Computed values

At the GGA-PBE level, K2TlScBr6 in Fm-3m shows a harmonic mean of the directional hole effective masses of 0.585 m_e.

According to PBE+U, rhombohedral ZnHfO₃ in R3c (remark: doubtful) has a harmonic mean of the directional hole effective masses of 1.880 m_e.

According to GGA-PBE, monoclinic In₃GaN₄ in C2/m (remark: doubtful) has a harmonic mean of the directional hole effective masses of 0.568 m_e.

At the GGA-PBE level, Sc3GaO6 in R3 (remark: doubtful) shows a harmonic mean of the directional hole effective masses of 1.443 m_e.

At the GGA-PBEsol level, Cu4ClI3 in Cm (+1.8% shear strain between [001] and [010]) shows a harmonic mean of the directional hole effective masses of 0.533 m_e, an E(ε) − E(0) of 0.355 meV per atom and a shearing stress of 0.263 GPa.

At the r2SCAN+rVV10 level, triclinic Re₂O₄Cl₅ in P1 (remark: doubtful) shows a harmonic mean of the directional hole effective masses of 5.496 m_e.

At the DFT-LDA level, B2NP in P-6m2 (at 1 GPa) shows a harmonic mean of the directional hole effective masses of 0.077 m_e.

At the GGA-PBEsol level, tetragonal Cs₃RbPt₂Cl₁₂ in P4̄m2 (shear strain of +2.25% between the [001] and [100] directions) (remark: doubtful) shows a harmonic mean of the directional hole effective masses of 3.538 m_e.

At the GGA-PBE level, monoclinic ZrSnHf₂Si₂O₁₂ in C2 (ε_[010] = -3%, uniaxial) (remark: doubtful) shows a harmonic mean of the directional hole effective masses of 3.058 m_e.

According to r2SCAN+D4, tetragonal Bi₂OSBr₂ in P4̄m2 (remark: doubtful) has a harmonic mean of the directional hole effective masses of 0.755 m_e.

According to GGA-PBEsol, trigonal Zn₆SSe₅ in P3m1 has a harmonic mean of the directional hole effective masses of 0.285 m_e, an isotropic shear modulus μ (Hill approximation) of 28.94 GPa, a VRH-averaged elastic modulus E of 75.82 GPa, an elastic stiffness constant C11 of 107.2 GPa and an elastic stiffness constant C12 of 50.64 GPa.

At the GGA-PBEsol level, tetragonal ScGaAl₂N₄ in P4̄2m shows a harmonic mean of the directional hole effective masses of 2.802 m_e, an isotropic shear modulus μ (Hill approximation) of 76.93 GPa, a VRH-averaged elastic modulus E of 202.1 GPa, an elastic stiffness constant C11 of 238.5 GPa and an elastic stiffness constant C12 of 148.2 GPa.

According to GGA-PBE, orthorhombic CsCdF₂I in Pmmm (biaxial ε_∥ = -1%, (001) plane) (remark: doubtful) has a harmonic mean of the directional hole effective masses of 0.703 m_e.

According to PBE+D3(BJ), orthorhombic LiScBr₄ in Cmmm has a harmonic mean of the directional hole effective masses of 1.301 m_e.

At the revPBE level, monoclinic Cs₂Ge₂Cl₃Br₃ in Cm (shear strain of +1.5% between the [001] and [010] directions) (remark: doubtful: the gap is so narrow that the bands may be inverted) shows a harmonic mean of the directional hole effective masses of 0.028 m_e.

According to r2SCAN+D3(BJ), cubic Zn₄TeSe₃ in P4̄3m (P = 8 GPa) has a harmonic mean of the directional hole effective masses of 0.270 m_e.

At the r2SCAN+rVV10 level, 3R-MoS₂ in R3m (ε_[112̄0] = +0.8%, uniaxial) shows a harmonic mean of the directional hole effective masses of 0.716 m_e, an E(ε) − E(0) of 0.718 meV per atom and a uniaxial stress (tension positive) of 1.653 GPa. Measurements on unstrained MoS2 (2H, P63/mmc) find a hole mass of 0.8 m_e (in the basal plane, 20 K, ARPES).

According to DFT-LDA, orthorhombic Sb₂Te₃ in Pnma (biaxial ε_∥ = +2%, (100) plane) (remark: doubtful) has a harmonic mean of the directional hole effective masses of 0.267 m_e. Experimentally, unstrained Sb2Te3 (R-3m) has a hole mass of 0.34 m_e (300 K).

At the r2SCAN+rVV10 level, orthorhombic In₃PAs₂ in Imm2 shows a harmonic mean of the directional hole effective masses of 0.076 m_e, an isotropic shear modulus μ (Hill approximation) of 30.33 GPa, a VRH-averaged elastic modulus E of 78.50 GPa, an isotropic Poisson ratio (VRH) of 0.294 and a Vickers hardness H_V from an empirical formula of 4.580 GPa.

According to r²SCAN, orthorhombic MnSiN₂ in Pna2₁ (biaxial ε_∥ = -1%, (010) plane) has a harmonic mean of the directional hole effective masses of 1.306 m_e, a maximum site-projected spin moment of 4.257 μ_B, an E(ε) − E(0) of 2.317 meV per atom and an average in-plane normal stress (+ tensile, − compressive) of -3.372 GPa.

At the GGA-PBEsol level, cubic Ag₂SnBr₆ in Fm3̄m shows a harmonic mean of the directional hole effective masses of 0.974 m_e.

According to GGA-PBEsol, ScInGa2O6 in R3 (+4.5% shear strain between [1-100] and [11-20]) (remark: doubtful) has a harmonic mean of the directional hole effective masses of 1.686 m_e.

At the GLLB-SC level, a sheet of As4Se3S3 (+4% uniaxial strain along a shortest lattice vector, other dimensions held) shows a harmonic mean of the directional hole effective masses of 0.677 m_e.

At the GGA-PBEsol level, trigonal ScGaN₂ in P3m1 (shear strain of +3.6% between the [112̄0] and [0001] directions) shows a harmonic mean of the directional hole effective masses of 0.939 m_e, an E(ε) − E(0) of 2.841 meV per atom and a shearing stress of 1.974 GPa.

According to WC, tetragonal Mg₂SSe in P4/mmm has a harmonic mean of the directional hole effective masses of 0.409 m_e.

At the SCAN level, tetragonal La₂PbS₄ in I4̄2d shows a harmonic mean of the directional hole effective masses of 0.876 m_e.

According to DFT-LDA, orthorhombic BaSO₄ in Cmcm (remark: doubtful) has a harmonic mean of the directional hole effective masses of 4.648 m_e.

At the GGA-PBEsol level, rhombohedral Ge₃Si₁₁ in R3m (uniaxial [0001] strain of +1%, laterally clamped) (remark: doubtful: the gap is so narrow that the bands may be inverted) shows a harmonic mean of the directional hole effective masses of 0.181 m_e.

According to DFT-LDA, triclinic Ge₄SSe₃ in P1̄ (remark: doubtful: the k-points may have missed a band edge, or a crossing of bands) has a harmonic mean of the directional hole effective masses of 2.245 m_e.

At the non-SCC DFTB+LJ (tight binding) level, h-BN in P6₃/mmc (biaxial ε_∥ = +1.5%, (0001) plane) (remark: doubtful) shows a harmonic mean of the directional hole effective masses of 1.012 m_e.

At the PBE+D3 level, monoclinic InGa₂AlSe₆ in Cm (remark: doubtful) shows a harmonic mean of the directional hole effective masses of 0.723 m_e.

At the r2SCAN+rVV10 level, rhombohedral Mg₂ZrSiO₆ in R3 (using the Mg₂TiSiO₆ cell parameters) (remark: doubtful) shows a harmonic mean of the directional hole effective masses of 2.412 m_e.